Calculated properties

We ran r2SCAN meta-GGA on NiCo2Si3P6 [C2] (at 8 gigapascals) and found that its lattice constant a is 11.70 Å, its lattice constant b is 4.820 Å, its lattice constant c is 7.218 Å, its density is 3.976 g/cm³, its mean distance to the nearest neighbour is 2.141 Å and its shortest distance from P to its first shell of neighbours is 2.109 Å.
When PbSrLi2Sb2 [P-3m1] is calculated with HSE06 hybrid DFT, the lattice constant a is 4.841 Å, the lattice constant c is 7.851 Å, the density is 5.755 g/cm³ and the mean distance to the nearest neighbour is 2.998 Å.
In experiments on Bi2SrO4 (C2/m), a = 19.301, b = 4.356, c = 6.105 Å (X-ray powder diffraction, on the paper's own axes). In experiments on unstrained Bi2SrO4 (C2/m), the density is 7.392 g/cm³ (from XRD lattice parameters). We ran r2SCAN+D3(BJ) on Bi2SrO4 [C2/m] (+0.75% (100) biaxial strain) and found that its lattice constant a is 19.21 Å, its lattice constant b is 4.361 Å, its lattice constant c is 6.076 Å, its density is 7.453 g/cm³, its mean distance to the nearest neighbour is 2.124 Å and its shortest distance from Bi to its first shell of neighbours is 2.008 Å.
When PtGe2 (Pnnm) is measured, a = 5.779, b = 6.197, c = 2.914 Å (diffraction, on the paper's own axes). When platinum digermanide [Pnnm] is calculated with r2SCAN meta-GGA, the lattice constant a is 5.768 Å, the lattice constant b is 6.231 Å, the lattice constant c is 2.954 Å, the density is 10.64 g/cm³, the mean distance to the nearest neighbour is 2.505 Å and the mean distance from Ge to its 4 nearest neighbours is 2.527 Å.